Simulation summary

PBEsol predicts that Cu2MgGeSe4 (I-42m) has a volume of 22.3 Å3/atom.
PET-OMat-S (machine-learned potential) gives Cd4MgZnSe5Te (Cm) a formation enthalpy of -0.68 eV per atom.
r²SCAN predicts that Mg2Pb5Se2Te5 (R3m) has a ρ_calc of 5.606 g/cm³, a mean NN distance of 2.895 Å, a unit cell dimension a of 4.457 Å, a unit cell dimension c of 97.13 Å and an avg. NN distance at the Pb site (4 neighbors) of 3.136 Å.
LDA+SOC predicts that monoclinic wolframite-type CuWO4 (P2/c) (+3% biaxial strain in the (010) plane) (remark: not the ground state) has a density of states N(E) averaged over approximately E_F ± 0.4 eV of 0.279 states/eV per atom, a maximum local spin moment of 0.512 μB and a max. abs. orbital moment on a single atom of 0.046 μB. In experiments on unstrained CuWO4 (triclinic cuproscheelite, P-1), the ordered moment is 0.67 μB (for Cu).
HSE06 gives Sr2MnPbTe4 (P2/m) a calculated bandgap energy of 2.12 eV.
PET-OMAD-S (machine-learned potential) gives Rb2YScSe4 (P2/m) a Hill-averaged shear modulus G_H of 23.86 GPa, a Hill Young's modulus E_H of 59.64 GPa, a polycrystalline Poisson's ratio ν (Hill average) of 0.250, a polycrystalline longitudinal sound velocity of 3.954 km s⁻¹, an isotropic aggregate V_S of 2.284 km s⁻¹ and a Debye characteristic temperature from elastic data of 248.1 K.
PBEsol gives CdSn2O5 (Cmcm) a Hill-averaged shear modulus G_H of 42.11 GPa, a Hill Young's modulus E_H of 115.1 GPa, a polycrystalline Poisson's ratio ν (Hill average) of 0.367, a polycrystalline longitudinal sound velocity of 5.635 km s⁻¹ and an isotropic aggregate V_S of 2.582 km s⁻¹.
rev-vdW-DF2 gives WIr (Cmmm) (on the lattice of VIr) a density of states N(E) averaged over approximately E_F ± 0.2 eV of 0.723 states/eV per atom and an average Fermi velocity of 4.089 10⁵ m/s.
LDA+U predicts that SnVAsO6 (P312) (remark: not the ground state) has a net spin moment of 0.22 Bohr magnetons per atom.
r²SCAN gives Ca2AuZn2 (Immm) (remark: without LO-TO splitting) a maximum zone-center phonon frequency (no LO-TO splitting) of 211 1/cm.
HSE06 gives BeCN2 (I-4m2) (+3% biaxial strain in the (001) plane) a calculated bandgap energy of 5.18 eV.
LDA predicts that K2Na2GeO4 (C2/m) has an electron effective mass of 0.30 m0.
r²SCAN gives ScPt2Sn (P4/mmm) a calculated bandgap energy of 0.00 eV.
rMS-RPBEl predicts that ScMoN3 (Ama2) (+4.5% biaxial strain in the (100) plane, other dimensions held) has an E_strained − E_unstrained of 33.88 meV/atom and a mean in-plane stress σ_∥ (positive = tensile) of 8.222 GPa.
PBEsol predicts that MgCdGe2Bi4 (I-4) has a ρ_calc of 6.802 g/cm³, a mean NN distance of 2.778 Å, a unit cell dimension a of 6.594 Å, a unit cell dimension c of 12.55 Å and an average nearest-neighbor distance around Bi (CN = 4) of 2.812 Å.
PBEsol gives HfPbGe2O8 (Cmmm) an isotropic aggregate V_S of 3.429 km s⁻¹ and a Debye characteristic temperature from elastic data of 508.0 K.
HSE12s predicts that Ti3Te (Pm-3n) has a calculated bandgap energy of 0.00 eV.
rVV10 predicts that V3S2 (I4/mmm) has a compression modulus of 77 GPa.
LDA gives GaAlSb2 (Pmc21) a formation enthalpy of -0.16 eV per atom.
PBEsol gives TiCrNiAl (F-43m) (-1.2% uniaxial strain along [001]) a density of states N(E) averaged over approximately E_F ± 0.2 eV of 1.455 states/eV per atom, an average Fermi velocity of 1.232 10⁵ m/s, a spin polarization ratio near the Fermi energy of -78.18 %, a maximum local spin moment of 1.028 μB, an E_strained − E_unstrained of 0.409 meV/atom and a σ_uniaxial (tensile > 0) of -1.124 GPa.
revM11 predicts that Sr2CdSb2 (Cmc21) has a calculated smallest direct gap of 5.133 eV.
BEEF-vdW predicts that TiCr2Mn (F-43m) has a lowest zone-center optical phonon frequency (negative if imaginary) of 257.2 1/cm.
HSE06 predicts that Mg2AgInSe4 (I-42m) (at 2 GPa) has a calculated smallest direct gap of 2.303 eV.
PBEsol+SOC predicts that Ce2N2Se (P-3m1) has a calculated smallest direct gap of 0.909 eV.
r²SCAN predicts that KVBr6 (F-43m) has a ρ_calc of 3.494 g/cm³, a mean NN distance of 2.586 Å, a unit cell dimension a of 10.27 Å and an avg. NN distance (Br) of 2.437 Å.
PET-OMAD-S (machine-learned potential) predicts that MgZnTe2 (I-42d) (+0.5% biaxial strain in the (110) plane) has a lowest zone-center optical phonon frequency (negative if imaginary) of 50.95 1/cm.
r²SCAN gives ZrNbC2 (R3m) a volume of 12.4 Å3/atom.
HSE12s gives BaPdZn2Ge (Imm2) (at 2 GPa) a density of states N(E) averaged over approximately E_F ± 0.2 eV of 0.259 states/eV per atom.
r²SCAN gives Si5C3 (R3m) (+2% uniaxial strain along [0001]) a density of states N(E) averaged over approximately E_F ± 0.2 eV of 0.163 states/eV per atom and a σ_uniaxial (tensile > 0) of 8.226 GPa.
r²SCAN gives HgGaAlSeTe3 (P1) a volume of 31.3 Å3/atom.
vdW-DF3-opt2 gives Ta3NbSe8 (R3m) a density of states N(E) averaged over approximately E_F ± 0.4 eV of 0.661 states/eV per atom.
optB88-vdW gives HfVSe2Te2 (P-6m2) a volume of 25.5 Å3/atom.